First-principles data

Formula & Symmetry & Method & Remark & Result & experiment \\
\hline
orthorhombic CuInHfS$_{3}$ & Cmcm & HSE06 & - & calculated least direct gap 1.51 eV; calculated band gap with spin-orbit coupling 1.47 eV; calculated least direct gap with spin-orbit coupling 1.51 eV & - \\
monoclinic ordered Cs$_{0.5}$Rb$_{1.5}$MgSn & Pm & HSE06 & - & calculated least direct gap 0.68 eV; calculated band gap with spin-orbit coupling 0.50 eV; calculated least direct gap with spin-orbit coupling 0.68 eV & - \\
rhombohedral Rb$_{2}$KGa$_{3}$F$_{12}$ & R-3m & HSE06 & - & calculated least direct gap 8.04 eV; calculated band gap with spin-orbit coupling 8.00 eV & - \\
rhombohedral Tl$_{2}$HfW$_{3}$O$_{12}$ & R-3m & HSE06 & - & calculated least direct gap 4.00 eV; calculated band gap with spin-orbit coupling 3.82 eV; calculated least direct gap with spin-orbit coupling 3.98 eV & - \\
monoclinic Ca$_{2}$PbMgBr$_{8}$ & P2/m & HSE06 & - & calculated least direct gap 4.67 eV; calculated band gap with spin-orbit coupling 3.61 eV; calculated least direct gap with spin-orbit coupling 3.82 eV & - \\
trigonal AgPt$_{2}$Se$_{3}$ & P-3m1 & HSE06 & - & calculated least direct gap 0.77 eV; calculated band gap with spin-orbit coupling 0.56 eV; calculated least direct gap with spin-orbit coupling 0.79 eV & - \\
orthorhombic LaTaON$_{2}$ & Fmmm & HSE06 & - & calculated least direct gap 1.67 eV; calculated band gap with spin-orbit coupling 1.60 eV; calculated least direct gap with spin-orbit coupling 1.62 eV & LaTaON2 (alloy, Imma): band gap = 2.0 eV (optical measurement); LaTaON2 (C2/m): band gap = 1.99 eV (powder, diffuse reflectance) \\
tetragonal BaNd$_{2}$In$_{2}$O$_{7}$ & P4$_{2}$/mnm & HSE06 & 4f levels left out & calculated least direct gap 4.03 eV & - \\
RbNaSnF6 & P-31c & HSE06 & - & calculated least direct gap 7.97 eV; calculated band gap with spin-orbit coupling 7.94 eV; calculated least direct gap with spin-orbit coupling 7.96 eV & - \\
triclinic Tl$_{2}$ZnSnCl$_{6}$ & P1 & HSE06 & - & calculated least direct gap 3.82 eV; calculated band gap with spin-orbit coupling 3.62 eV; calculated least direct gap with spin-orbit coupling 3.64 eV & - \\
tetragonal Cs$_{2}$UOI$_{5}$ & I4mm & HSE06 & - & calculated least direct gap 2.77 eV & - \\
orthorhombic EuBe$_{2}$(BO$_{3}$)$_{2}$ & Fddd & HSE06 & - & calculated least direct gap 3.81 eV & - \\
monoclinic Sr$_{2}$SnS$_{4}$ & P2$_{1}$/m & HSE06 & - & calculated least direct gap 3.14 eV; calculated band gap with spin-orbit coupling 3.14 eV; calculated least direct gap with spin-orbit coupling 3.14 eV & - \\
Li2MgHgI6 & R3 & HSE06 & - & calculated least direct gap 2.73 eV; calculated band gap with spin-orbit coupling 2.43 eV; calculated least direct gap with spin-orbit coupling 2.43 eV & - \\
K6HgF8 & R-3 & HSE06 & - & calculated least direct gap 5.40 eV; calculated band gap with spin-orbit coupling 5.27 eV; calculated least direct gap with spin-orbit coupling 5.30 eV & - \\
tetragonal Li$_{2}$VO(SO$_{4}$)$_{2}$ & I4cm & HSE06 & - & calculated least direct gap 4.71 eV & - \\
C18H20N2NiO4 & P-1 & r2SCAN+rVV10 & - & calculated least direct gap 1.84 eV & - \\
rhombohedral ordered Cd$_{0.5}$Zn$_{0.5}$Se$_{0.5}$S$_{0.5}$ & R3m & HSE06 & - & calculated least direct gap 1.63 eV; calculated band gap with spin-orbit coupling 1.49 eV; calculated least direct gap with spin-orbit coupling 1.49 eV & Cd0.5Zn0.5Se0.5S0.5 (wurtzite, P63mc): band gap = 2.43 eV (film, 300 K, optical transmission) \\
orthorhombic TeO$_{2}$ & Pmc2$_{1}$ & GW (G0W0@r2SCAN) & - & calculated least direct gap 4.75 eV; quasiparticle weight at valence top 0.76; quasiparticle weight at conduction bottom 0.80; calculated band gap with spin-orbit coupling 4.70 eV; calculated least direct gap with spin-orbit coupling 4.71 eV & TeO2 (P41212): optical gap = 3.5 eV; TeO2 (alpha-TeO2 (paratellurite), P41212): smallest direct gap = 3.79 eV (powder, diffuse reflectance spectroscopy) \\
orthorhombic TlSr$_{2}$CoO$_{5}$ & Cmc2$_{1}$ & HSE06 & - & calculated least direct gap 2.80 eV; calculated band gap with spin-orbit coupling 2.60 eV & - \\
tetragonal Cs$_{2}$Th(AsO$_{4}$)$_{2}$ & I4$_{1}$/amd & HSE06 & - & calculated least direct gap 5.55 eV; calculated band gap with spin-orbit coupling 5.36 eV; calculated least direct gap with spin-orbit coupling 5.41 eV & - \\
cubic Cs$_{2}$AgScF$_{6}$ & Fm-3m & HSE06 & - & calculated least direct gap 5.96 eV; calculated band gap with spin-orbit coupling 5.65 eV & - \\
cubic Rb$_{2}$AgLuI$_{6}$ & Fm-3m & HSE06 & - & calculated least direct gap 3.33 eV; calculated band gap with spin-orbit coupling 2.96 eV; calculated least direct gap with spin-orbit coupling 3.09 eV & - \\
monoclinic Fe$_{2}$OF$_{3}$ & Cm & r2SCAN+U & - & calculated least direct gap 1.01 eV & - \\